First-principles data

[r2SCAN, from the optical spectrum] ThCu3 in P63/mmc: free-carrier plasma frequency ωp = 3.61 eV
[r2SCAN+U+rVV10] CrBr3 in P63/mcm: Γ_4ph/Γ_total of heat-carrying phonons at 300 K (r2SCAN+U, BTE) = 24.4 %, mean free path at which the normalized cumulative κph reaches 0.5 at 300 K in r²SCAN+U BTE calculations = 27.8 nm
[r2SCAN+U] Gd2W2O9 in P21/c (remark: without LO-TO splitting): top zone-centre optical mode = 906 cm⁻¹
[DFT-r2SCAN] Bi3O3Se in R-3: magnetic moment per atom = 0.00 Bohr magnetons per atom
[DD-RSH-CAM with spin-orbit coupling] CdHfO3 (cadmium hafnate) in R-3: computed band gap = 5.70 eV
[DFT-HSE06] Ti3SnO8 in P2/m (remark: without LO-TO splitting): top zone-centre optical mode = 816 cm⁻¹
[r2SCAN+rVV10] Ag2TeSe2 in C2/m: volume per atom = 24.0 Å³/atom
[Boltzmann equation in r2SCAN, with Tl's mass set to 300] TlPt2Se3 in P-3m1, temperature: 300, mass of: Tl, mass: 300.0: relative coherence contribution to the lattice thermal conductivity at 300 K (BTE, r2SCAN, one element's mass changed) = 5.18 %, four-phonon scattering fraction for heat-carrying modes at 300 K from the Boltzmann transport equation with r2SCAN and an altered atomic mass for one element = 12.1 %, phonon MFP at 50% κL accumulation at 300 K from the r2SCAN BTE with the atomic mass of one element modified = 28.2 nm, κL along a at 300 K (BTE, r2SCAN, one element's mass modified) = 3.27 W/mK, b-axis lattice thermal conductivity at 300 K (BTE, r2SCAN) with the atomic mass of one element changed = 3.27 W/mK, c-axis lattice thermal conductivity at 300 K from the Boltzmann transport equation in r2SCAN with the atomic mass of one element altered = 0.37 W/mK
[r2SCAN+rVV10] Ag2GaBS4 in I-4, temperature: 600, phases: crystal: V_cryst (AIMD, 600 K) = 18.82 Å³/atom
[G0W0@r2SCAN] In4Te3S in P63mc: computed Eg,dir − Eg (G0W0, no excitonic effects) = 0.00 eV
[DFT-HSE06] KTbCdTe3 in Cmcm (remark: 4f levels left out): computed band gap = 2.12 eV
[Boltzmann transport at a constant relaxation time (r2SCAN's bands fitted to HSE06's, with spin-orbit coupling)] Cd4ZnS5 in R3m: thermoelectric power factor (PF) anisotropy ratio, best/worst axis, with electron doping optimized for the best axis (T = 600 K) = 1.0, thermoelectric power factor (PF) anisotropy ratio, best/worst axis, with hole doping optimised for the best axis (T = 600 K) = 1.8, complexity factor Nv*K* for p-type doping of 10²¹ carriers/cm³ at 600 K = 1.9
[r2SCAN+rVV10] KGe3As3 in Pnma: lattice contribution to the thermal conductivity at 300 K, maximized over direction (Boltzmann equation, r2SCAN functional) = 5.53 W/mK
[DFT-r2SCAN] Heusler YAu2In in Fm-3m: compression modulus = 102 GPa
[DFT-r2SCAN] olivine-type Cd2GeO4 in Pnma: lattice thermal conductivity κa at 300 K from r2SCAN BTE calculations = 2.44 W/mK, κph(300 K) parallel to b from the Peierls–Boltzmann equation at the r²SCAN level = 4.10 W/mK, κph ∥ c (300 K, BTE, r2SCAN) = 4.82 W/mK, Λ at κ_cum/κL = 0.5 (r2SCAN phonon BTE, 300 K) = 48.8 nm, mean κ_lat at 300 K with no phonon–isotope scattering (r2SCAN phonon BTE) = 3.85 W/mK, Γ_4ph/Γ_total of heat-carrying phonons at 300 K (r2SCAN, BTE) = 8.1 %
[DFT-r2SCAN] B2 CoBe: ΔHf = -0.17 eV/atom
[DFT-r2SCAN] Er4GeTe3 in Cmmm, (201) slab: γ_surf = 0.55 J/m2
[the Bethe-Salpeter equation for an X-ray absorption spectrum (on r2SCAN's bands)] AgBiCr2O8 in I-4 (remark: at one of O's 2 sites): X-ray absorption cross section at the first maximum of the oxygen K edge from the Bethe–Salpeter equation = 2.24 Mb
[r2SCAN+rVV10] Sm2InGe2 in P4/mbm (remark: 4f moments left out): magnetic moment per atom = 0.00 Bohr magnetons per atom
[DFT-r2SCAN] LiBa3Os2O9 in P63/mmc: mass density = 7.60 g cm⁻³, decomposition energy ΔEd (compound minus competing phases) = 15 meV per atom, E_coh = 5.49 eV/atom, DOS at the Fermi level = 0.30 per eV per atom
[DFT-r2SCAN] In3AsS3 in R3m: volume per atom = 26.6 Å³/atom
[DFT-r2SCAN] MgFe2O4 (magnesium ferrite) in Fd-3m: volume per atom = 10.8 Å³/atom; vs lab value: volume = 10.43 Å³/atom (diffraction)
[DFT-HSE06] Cu2FeGeS4 in Pmn21: computed smallest direct gap = 2.08 eV
[r2SCAN, with independent particles] K3Pd2O4 in Cmcm: k_film(193 nm) = 1.25, film refractive index at 193 nm = 1.43, film thickness required to reach an optical density of 3 at 193 nm = 87 nm
[DFT-r2SCAN] enargite-type copper(I) tetrathiophosphate: mass density = 4.24 g cm⁻³, decomposition energy ΔEd (compound minus competing phases) = -64 meV per atom, E_coh = 3.73 eV/atom
[r2SCAN, with independent particles] UNiGe in Pnma: k_film(365 nm) = 2.46, film refractive index at 365 nm = 2.76
[r2SCAN+rVV10] MoP2 in Cmc21: compression modulus = 186 GPa; vs lab value: bulk modulus = 238 GPa (equation-of-state fit to compression data)
[DFT-r2SCAN] Li10BaMg2 in Fmmm: volume per atom = 25.4 Å³/atom
[DFT-HSE06] BaSrCaWO6 in Cm: computed smallest direct gap = 4.52 eV, computed Eg (with SOC) = 4.50 eV
[DFT-HSE06] CuGaSnS4 in I-4: computed band gap = 2.09 eV
[DFT-r2SCAN] Ti4MoC5 in P63/mmc: direction-averaged CLTE at 300 K (full QHA with r2SCAN) = 5.7 ×10⁻⁶ K⁻¹, proportion of the positive part of the thermal expansion coefficient α at 300 K cancelled by phonons with Grüneisen parameter γ < 0, from the r2SCAN functional = 0.00 %
[r2SCAN+U] NiNb2O4(SO3)2 in P-1: modulus of rigidity (G) = 42 GPa, Young's modulus (Y) = 105 GPa